Computed values

compound & symmetry & system & expt. & functional & remark & ε∞ \\
\hline
scheelite-type KIO4 & - & - & - & PBE0 & - & 2.45 \\
triclinic Mo10Ag6O33 & P-1 & - & - & revPBE & it relaxed far from the starting structure & 3.38 \\
chlorargyrite (AgCl) & - & - & electronic permittivity 4 (table mostly at 300 K) & RPBE & - & 4.53 \\
SmPO4 & P21/c & - & - & RPBE & - & 3.44 \\
tetragonal NbGdBa2O6 & I4/m & - & - & B3LYP & - & 4.23 \\
ilmenite NiTiO3 & R-3 & - & - & revPBE+D3 & D3 may have made this false & 8.49 \\
monoclinic CaTe2O5 & P21/c & - & - & r²SCANh & - & 3.40 \\
PbO & P4/nmm & - & - & hybrid DFT (HSE06) & - & 4.89 \\
CsCl-type CsI & Pm-3m & after r2SCAN+rVV10 structural relaxation & electronic permittivity 3.03 (CsCl type) & r²SCAN+rVV10 with independent particles and r²SCAN+rVV10's gap & - & 3.50 \\
BaTi5O11 & P21/c & - & - & r²SCANh & - & 5.07 \\
InP & - & after r2SCAN+rVV10 structural relaxation & electronic permittivity 9.6 (cubic) & DFT-PBEsol & on the structure from r²SCAN+rVV10 & 11.6 \\
monoclinic V2CaO6 & C2/m & - & - & PBE+D3 & - & 4.08 \\
rock-salt MgS & Fm-3m & - & electronic permittivity 5.11 (rock-salt) & HSEsol & - & 5.01 \\
GdFeO3 & Pnma & - & - & PBEsol+U & on the crystal relaxed again in that, with a U of 3.5 eV on Fe & 6.77 \\
NaI & Fm-3m & - & electronic permittivity 2.9 (square of refractive index) & DFT (LDA) & - & 3.63 \\
rock-salt AgBr & Fm-3m & on the r2SCAN structure & electronic permittivity 4.6 & hybrid DFT (HSE06) & on the structure from r²SCAN & 4.87 \\
BaNiF4 & Cmc21 & - & - & DFT-PBEsol & - & 3.32 \\
MgTa2O6 & P42/mnm & - & - & hybrid DFT (HSE06) & - & 4.36 \\
β-PbF2 & - & - & electronic permittivity 2.9 (fluorite, approximate value) & DFT (r2SCAN) & - & 3.18 \\
chalcopyrite-type ZnSiP2 & - & - & electronic permittivity 9.26 (in the basal plane, 300 K, infrared reflectivity) & RPBE & - & 10.4 \\
rhombohedral AlNdO3 & R-3c & - & - & RPBE & - & 4.54 \\
orthorhombic Mg3B2O6 & Pnnm & - & - & revPBE & - & 2.87 \\
monoclinic BaTe4O9 & C2/c & - & - & DFT (LDA) & - & 4.80 \\
chalcopyrite ZnSiAs2 & I-42d & on the r2SCAN+D4 structure & electronic permittivity 10.308 (in the basal plane) & DFT (r2SCAN) & - & 10.9 \\
MgO & Fm-3m & - & electronic permittivity 2.95 (table mostly at 300 K) & HSE06+D3 & - & 2.95 \\
monoclinic BeAlSiO5H & P21/c & - & - & DFT (LDA) & - & 2.91 \\
chalcopyrite ZnGeP2 & - & geometry optimized with r2SCAN & electronic permittivity 10.07 (chalcopyrite) & r²SCAN with independent particles and G0W0's gap & - & 9.84 \\
aragonite CaCO3 & Pnma & - & CaCO3 (R-3c): electronic permittivity 2.63 (in the basal plane, infrared reflectance) & DFT-PBEsol & - & 2.95 \\
tetragonal Li2B4O7 & I41cd & - & - & r²SCANh & - & 2.47 \\
B1 PbSe & - & - & electronic permittivity 22.9 & r²SCAN+D3 & - & 17.6 \\
MgGa2S4 & C2/c & - & - & BLYP & - & 5.55 \\
rock-salt RbBr & - & - & electronic permittivity 2.33 (NaCl structure, square of refractive index) & hybrid DFT (HSE06) & - & 2.36 \\